DFT results

r2SCAN gives Cr-site Mn in hafnium chromium nitride Hf2CrN3 (space group No. 164) (1 of 8 replaced) a lattice constant a of 3.159 Å, a lattice constant c of 14.93 Å, a mean distance from the doped site to its 6 nearest neighbours of 2.230 Å and a change in volume per atom of 0.803 %. r²SCAN+rVV10 predicts that Sb-site Ta (5-fold site) in stibnite Sb2S3 (1 of 16 replaced) has a lattice constant a of 11.46 Å, a lattice constant b of 3.887 Å, a lattice constant c of 11.16 Å, a mean distance from the doped site to its 5 nearest neighbours of 2.437 Å and a change in volume per atom of 0.736 %. PBEsol gives the yttrium uranium oxide Y6UO12 (space group No. 148) a lattice constant a of 9.880 Å and a lattice constant c of 9.319 Å. r2SCAN predicts that the cesium strontium tin selenide Cs4SrSn3Se9 (space group No. 146) has a lattice constant a of 14.76 Å and a lattice constant c of 9.815 Å. Experiment gives it a = 14.528, c = 9.685 Å (293 K, diffraction). r2SCAN gives La2Fe2P2N (space group No. 12) a lattice constant a of 10.88 Å, a lattice constant b of 3.784 Å, a lattice constant c of 6.846 Å, a density of 6.657 g/cm³, a mean distance to the nearest neighbour of 2.166 Å and a β of the conventional cell of 124.5 °. r2SCAN predicts that the sodium magnesium aluminum sulfide NaMg2AlS4 (space group No. 121) has a lattice constant a of 5.979 Å and a lattice constant c of 10.15 Å. PBEsol gives Ag5F6 (space group C2/m) a lattice constant a of 5.483 Å, a lattice constant b of 9.704 Å and a lattice constant c of 6.654 Å. r2SCAN predicts that Ca2TeO5 (space group No. 15) has a lattice constant a of 11.07 Å, a lattice constant b of 5.436 Å and a lattice constant c of 7.503 Å. r2SCAN gives the Ag-Cu compound Ag5Cu3 (space group No. 25) a lattice constant a of 2.867 Å, a lattice constant b of 5.789 Å, a lattice constant c of 7.316 Å, a density of 9.984 g/cm³, a mean distance to the nearest neighbour of 2.632 Å and a mean distance from Cu to its 11 nearest neighbours of 2.677 Å. r2SCAN predicts that Sc-site W (10-fold site) in Sc-Pd compound Sc3Pd2 (space group No. 148) (1 of 18 replaced) has a lattice constant a of 8.181 Å, a lattice constant c of 15.32 Å, a mean distance from the doped site to its 10 nearest neighbours of 2.978 Å and a change in volume per atom of -1.444 %. r2SCAN gives MgScInS4 (space group Imma) a lattice constant a of 7.535 Å, a lattice constant b of 7.569 Å and a lattice constant c of 10.72 Å. r2SCAN predicts that the In-Sn compound InSn (space group No. 59) has a lattice constant a of 3.464 Å, a lattice constant b of 4.477 Å, a lattice constant c of 6.931 Å, a density of 7.216 g/cm³, a mean distance to the nearest neighbour of 3.305 Å and a shortest distance between two atoms of 3.302 Å.